formula, space group, system, lab value, functional, remark, result
HfNbSn, I4/mmm, "(001) surface, 22.7 Å film", -, HSE06, -, work function Φ 3.78 eV
Rb (rubidium), I4/mmm, "(0 0 1) surface plane, 16.0 Å thick film", -, HSE06, doubtful: it includes the strain energy of another functional's geometry, surface formation energy 0.09 J/m^2
rock-salt scandium phosphide, -, -, -, r²SCAN+SOC, -, electronic density of states near the Fermi level (within about 0.4 eV) 0.107 states/eV per atom
Ti4InSbN2, P-6m2, -, -, r2SCAN, -, ΔH_f -1.16 eV atom⁻¹
ordered W0.75Mo0.25Si2, P4/mmm, "neutral Mo_{W} defect (site 2 of 2), 48 atoms/cell", -, r2SCAN, -, electronic density of states near the Fermi level (within about 0.4 eV) 0.101 states/eV per atom
FeHgO, C2/m, -, -, PBEsol+SOC, -, net magnetization 0.97 μB per atom
Ca2ZrO4(1 0 0) slab, Pbam, 5.7 Å thick film, -, HISS, -, calculated E_gap 3.71 eV
Ba2Pt2Al(10-10) slab, R-3m, 6.3 Å thick film, -, PET-OMat-S (machine-learned potential), -, surface formation energy 0.59 J/m^2
ordered Ga0.4Al0.6P, I-4m2, -, -, M11, -, calculated largest energy gap near the Fermi level 6.998 eV; calculated E_gap (HOMO-LUMO) 6.998 eV
MoWCrPdN, Pmmm, -, -, MACE-MPA-0 (machine-learned potential), -, formation energy referenced to the P4/mmm phases of Mo2CrPdN and W2CrPdN -1.236 meV/atom
Sc6ZnAl5(0 1 0) slab, Cmmm, 7.1 Å thick film, -, HSE06, -, calculated E_gap 0.00 eV
Fe9Al2In10, C2, -, -, PBEsol, -, calculated E_gap 0.00 eV
Co3Ni8, C2/m, -, -, r2SCAN, -, net magnetization 1.04 μB per atom
FeCoPtNi5, P4/mmm, "neutral v_{Ni} defect (next to 4 Fe and 8 Ni), 32-atom supercell, elemental reference states", -, MACE-MPA-0 (machine-learned potential), -, E_f 1.71 eV
MoSSe, Pmmn, "2D sheet, 1-layer", "MoSSe (P3m1): optical gap 1.68 eV (film, 1 layer, photoluminescence)", HSE06+D3, -, calculated E_gap 2.13 eV
Pt5Ni, Cmmm, "(010) surface, 17.4 Å film", -, PBEsol, -, net magnetization 0.24 μB per atom
YTl2BiS4, P2/m, "neutral Bi_{Tl} defect (site 1 of 2), 32-atom supercell, elemental reference states", -, HSE06, doubtful: it includes the strain energy of another functional's geometry, E_f 2.26 eV
Ga4N2AsSb, P-4m2, "Te substituting for Sb, 1 in 4", -, r2SCAN, doubtful, electronic density of states near the Fermi level (within about 0.4 eV) 0.157 states/eV per atom
TiTaAl(10-10) slab, P63/mmc, 7.9 Å thick film, -, LDA, doubtful: it includes the strain energy of another functional's geometry, surface formation energy 2.79 J/m^2
Mg2VI6, C2/m, "sheet, 2 layers", -, rVV10, -, net magnetization 0.33 μB per atom
TiPt5, -, "(100) film, about 10 Å thick", -, HSE06, -, calculated E_gap 0.00 eV
BaMg2N2O8, P-3, -, -, rSCAN, -, volume per atom 13.3 Å^3/atom
ordered MoSe1.5Te0.5, C2/m, "2D sheet, 1-layer", -, HSE06+D3, doubtful, electron affinity 3.89 eV
MoPt3, P63/mmc, -, -, r2SCAN, -, density 18.50 g/cc; mean distance to the closest neighbouring atom 2.709 angstrom; cell length a 5.530 angstrom; length of lattice vector c 4.618 angstrom; mean interatomic distance between platinum and its 12 nearest neighbouring atoms 2.790 angstrom
LaPdGaAl, R3m, "(11-20) surface, 4.2 Å film", -, HSE06, -, electronic density of states near the Fermi level (within about 0.2 eV) 1.000 states/eV per atom
PdSeI2(1 0 0) slab, P-1, 12.3 Å thick film, -, PBEsol, -, E_vac − E_VBM 5.41 eV
Y5Sc3Sb8, R-3m, "neutral v_{Sb} defect (next to 3 Sc and 3 Y), 32-atom supercell, elemental reference states", -, AM05, doubtful: it includes the strain energy of another functional's geometry, E_f 3.27 eV
WRu5(10-10) slab, P-62m, 8.2 Å thick film, -, TM, -, electronic density of states near the Fermi level (within about 0.2 eV) 1.288 states/eV per atom
Cu2ZnSnS4 (CZTS), I-4, "I_{S} defect, 1 out of 16", -, HSE06, doubtful: it includes the strain energy of another functional's geometry, substitutional energy 1.61 eV
In2GaAlN4, P-42m, "neutral Ga vacancy, 32-atom cell, from the pure elements", -, LDA, doubtful: it includes the strain energy of another functional's geometry, E_f 7.75 eV
MgScHfFe, P4mm, "(110) surface, 8.6 Å film", -, r2SCAN, -, surface formation energy 1.43 J/m^2
Mg2CoBr6, P-31m, "2D sheet, 2 ML", -, r²SCAN+rVV10, -, cleaving energy 0.21 J/m^2